At the WC level, the (010) facet of marcasite-type OsP2 (film 14.7 angstroms in thickness) shows a theoretical E_gap of 0.51 eV. As measured, OsP2 (Pnnm) has an optical gap of 1.2 eV (at 300 K, by optical reflectance, on a polycrystal). At the DFT-PBEsol level, the (001) facet of hafnium titanium oxide HfTiO4 [P21, monoclinic] (film 10.1 angstroms in thickness) shows a theoretical E_gap of 2.66 eV. When HfTiO4 (orthorhombic, Pbcn) is measured, the optical gap is 3.42 eV (film, annealed, indirect allowed transition, XPS Hf:Ti 0.38:0.62, optical absorption).